Computed values

Pt₃NiAl₄ intermetallic in R3, #146, +1.2% (0001) biaxial strain; MACE-MPA-0 (machine-learned potential); volume: 14.4 Å3/atom
SnGeN₂ in Ima2, #46, +0.5% (001) biaxial strain; PBE; lattice constant a: 5.736 Å; length of lattice vector b: 7.850 Å; cell length c: 5.144 Å; ρ_calc: 6.290 g/cc; mean nearest-neighbour distance: 1.977 Å; minimum distance from Ge to its nearest neighbors: 1.845 Å
Fe₃CoPdNi intermetallic in Cm, #8, uniaxial strain ε = -1.2% along [001]; SevenNet-l3i5 (machine-learned potential); volume: 12.2 Å3/atom
SiGe in Ama2, +4.5% shear strain between [001] and [010]; GFN1-xTB (tight binding); minimum optical phonon frequency ω_min at the Γ point (imaginary modes negative): 58.41 cm^-1
WHf3O8 in P2/m; revTPSS; N(E) within ~0.4 eV of E_F: 0.419 states/eV per atom
ScN (scandium nitride) in F4̄3m, #216, in the unit cell of InN; PET-MAD-S 1.6 (machine-learned potential); VRH shear modulus G: 47.98 GPa; polycrystalline Young's modulus (Hill): 124.2 GPa; elastic stiffness c11: 137.8 GPa; elastic stiffness c12: 82.16 GPa; elastic stiffness c44: 69.11 GPa; ν_VRH: 0.294
W2MoSe9 in Cmmm; PBE; volume: 32.8 Å3/atom
Fe₂Pt₃ intermetallic in I4/mmm, #139, in the unit cell of Fe₂Ni₃; PBE (remark: doubtful); spin polarization near the Fermi level: 18.83 %
Al4PAs3 in Pmm2; MACE-MPA-0+D3(BJ) (machine-learned potential); Debye temperature derived from elastic moduli: 389.5 K
Sr2RuPbO6 in I4/m; HSE06; magnetic moment: 0.26 μB/atom
PbSnSSe in R3m, #160; SCAN (remark: doubtful: it includes the strain energy of another functional's geometry); ΔE relative to the P2/m configuration: -9.549 meV atom⁻¹
Pb₂SnSe₂Te in I4mm, #107, under uniaxial strain of -2.25% in the [100] direction, other dimensions fixed; PBE; calculated band-gap energy: 0.23 eV
As₂S₂Te in I4₁md, #109; PBE; volume: 30.3 Å3/atom
NiSi2 in Fm-3m, +3% biaxial strain in the (001) plane, other dimensions held; GFN1-xTB (tight binding) (remark: without LO-TO splitting); highest-frequency Γ mode without LO–TO splitting: 160 cm^-1
SbPS4 in P3m1; PBE+D3(BJ); volume: 20.2 Å3/atom; vs measured: SbPS4 (P-1): volume = 25.58 Å³/atom (293 K, diffraction)
Ca₂Cu₆P₅ (calcium copper phosphide) in I4/mmm, #139, +2% (001) biaxial strain; r²SCAN; N(E) within ~0.4 eV of E_F: 0.190 states/eV per atom
SrAuAs (strontium gold arsenide) in P6₃/mmc, #194, +1.5% (101̄0) biaxial strain; vdW-DF-C09; E_strain: 3.762 meV atom⁻¹; average in-plane stress (tensile positive): 1.608 GPa
WMoS₄ (tungsten molybdenum sulfide) in P6̄m2, #187; PBE+D3(BJ); volume: 17.3 Å3/atom
PdNiGeSi in P4mm, #99, +1.6% (100) biaxial strain, out-of-plane dimension fixed; PET-OMat-S (machine-learned potential); E_strain: 6.427 meV atom⁻¹; average in-plane stress (tensile positive): 4.444 GPa
Li₂YBiS₄ (lithium yttrium bismuth sulfide) in C2/m, #12; PET-MAD-S 1.6+D3(BJ) (machine-learned potential); volume: 20.4 Å3/atom
WMoS₂Se₂ in P3m1, #156, +2.4% (0001) biaxial strain; GFN1-xTB (tight binding); E_strain: 12.22 meV atom⁻¹; average in-plane stress (tensile positive): 4.283 GPa
Ba₂NbSnO₆ (barium niobium tin oxide) in P4/mmm, #123, -2.25% (001) biaxial strain; SCAN; calculated band-gap energy: 0.00 eV
PbSiO₃ in Pm3̄m, #221, shear strain of +6.75% between the [001] and [110] directions; HSE06; calculated band-gap energy: 2.71 eV
SnPbZr₂O₆ (tin lead zirconium oxide) in Pmm2, #25; PBEsol (remark: doubtful: it includes the strain energy of another functional's geometry); formation energy: -2.52 eV per atom